DFT results

PBEsol gives TaHfC2 (#123) a volume of 11.5 A^3/atom.
When unstrained SiC (3-layer polytype, F-43m) is measured, the highest zone-centre phonon is 795 cm⁻¹ (Raman). LDA predicts that SiC (#187) (-1% biaxial strain in the (0001) plane) (remark: without LO-TO splitting) has a highest phonon wavenumber at q = 0 (without LO–TO splitting) of 1060 cm^-1.
r2SCAN gives hexagonal TaB2 (-3% biaxial strain in the (11-20) plane, other dimensions held) a lowest zone-centre optic mode frequency (negative when imaginary) of 431.8 cm^-1, an EPC constant λ of 0.839 and an average distance an electron travels between collisions at 300 K of 8.021 nm.
PBEsol gives TiAgPt2 (P-6m2) a lowest zone-centre optic mode frequency (negative when imaginary) of 52.38 cm^-1.
PBEsol gives TiTaMoAl (P4mm) a bulk resistivity at room temperature of 30.3 μΩ-cm.
As measured, K3Sb (P63/mmc) has a volume of 42.02 Å³/atom (diffraction). LDA predicts that hexagonal K3Sb has a volume of 38.8 A^3/atom.
In the lab, unstrained InP (sphalerite, F-43m) shows a band gap of 1.35 eV (at Γ). PBEsol predicts that zinc-blende InP (F-43m) (-2.4% uniaxial strain along [111]) has a calculated direct gap Eg,dir of 0.487 eV.
r2SCAN predicts that rock-salt YAs (Fm-3m) has a DOS within ~0.2 eV of EF of 0.077 states/eV per atom, a direction-averaged ωp of 1.751 eV and a directionally averaged resistivity–mean free path product of 99.94 10⁻¹⁶ Ω m².